DFT results

compound  symmetry  system  method  WF [eV]  measured
(101̄3)-oriented GaCu₂Lu surface  #194  -  DFT-r2SCAN  3.84  -
Cs4KBi4  C2/m  (001) surface  r2SCAN+rVV10  1.95  -
(130)-oriented WNbB surface  #63  -  DFT-r2SCAN  4.10  -
(031)-oriented Cu₁₃Ge₂ surface  #2  -  DFT-r2SCAN  4.80  -
(001)-oriented WYB₄ surface  #71  -  DFT-r2SCAN  4.93  -
(101)-oriented Ga₃Ti₅ surface  #140  -  DFT-r2SCAN  3.91  -
(101̄2)-oriented Mn5Si3-type Y₅Si₃ surface  -  -  r2SCAN+rVV10  3.47  Y5Si3 (P63/mcm): work function = 3.5 eV
(130)-oriented Zr₃AsN surface  #63  -  DFT-r2SCAN  3.51  -
(010)-oriented B33 NiTi surface  #63  no spin  DFT-r2SCAN  4.00  -
YNi2Si  Pnma  (101) surface, no spin  DFT-r2SCAN  2.91  -
(310)-oriented SnY₃C surface  #221  -  r2SCAN+rVV10  3.02  -
(041)-oriented Sn₆CoSc₂ surface  #65  no spin  DFT-r2SCAN  4.09  -
(110)-oriented Heusler InCu₂Lu surface  -  -  DFT-r2SCAN  3.86  -
(110)-oriented Au₃BaLi₂ surface  #63  -  DFT-PBEsol  3.13  -
(101̄0)-oriented AlW₂C surface  #194  -  DFT-r2SCAN  4.06  -
(111)-oriented Zr₃As surface  #86  -  DFT-r2SCAN  3.66  -
(112̄0)-oriented ordered UGa₀.₅Al₁.₅ surface  #166  -  DFT-r2SCAN  3.88  -
CuRhTe4  P2/m  (100) surface  DFT-r2SCAN  5.16  -
MnP-type PdSi  Pnma  (012) surface  DFT-r2SCAN  4.64  -
(101̄2)-oriented Hf₃C₂N surface  #164  -  DFT-r2SCAN  2.98  -
(101̄1)-oriented Co₃Mn₄ surface  #148  -  DFT-r2SCAN  4.00  -
(001)-oriented WThSi₂ surface  #62  -  r2SCAN+rVV10  4.03  -
Sc2Ni3P4  Cmce  (101) surface, no spin  DFT-r2SCAN  4.41  -
(001)-oriented Ta₅Se₂ surface  #139  -  r2SCAN+D4  3.84  -